DFT results

[HSE] tetragonal Zr3Au2In [P4/mmm]: calculated energy band gap = 0.0 eV
[GGA-PBEsol] 2H-GaP: calculated energy band gap = 1.3 eV [lab value: GaP (P63mc): band gap 2.19 eV (nanostructure, film, 10 K, photoluminescence excitation)]
[r2SCAN+rVV10] rhombohedral VFe4AlSi2 [R-3m], -1.5% (10-10) biaxial strain: calculated energy band gap = 0.6 eV
[HSE] orthorhombic CaAuP [Amm2]: calculated energy band gap = 0.0 eV
[HSE] trigonal Ga3AlAs2Sb2 [P3m1], -1% (11-20) biaxial strain: calculated energy band gap = 0.2 eV
[GLLB-SC] cubic Y2O3 [Ia-3]: calculated energy band gap = 7.7 eV [lab value: band gap 5.6 eV (approximate value)]
[mBEEF] CdZn3Se3Te [R3m], on the lattice of MgZn3Se3Te: calculated energy band gap = 1.2 eV
[HSE] BaLaNO [R3m], +1% biaxial strain in the (10-10) plane: calculated energy band gap = 2.0 eV
[HISS] CaGa2Sb2O7 [R32]: calculated energy band gap = 4.7 eV
[v2-sregTM] Rb2PtH4 [I4/mmm]: calculated energy band gap = 2.5 eV
[HSE] Fr2CsAgF6 [Fm-3m]: calculated energy band gap = 0.0 eV
[GGA-PBEsol] cubic CsCdCl3: calculated energy band gap = 1.7 eV [lab value: CsCdCl3 (P63/mmc): optical gap 4.75 eV (optical absorption)]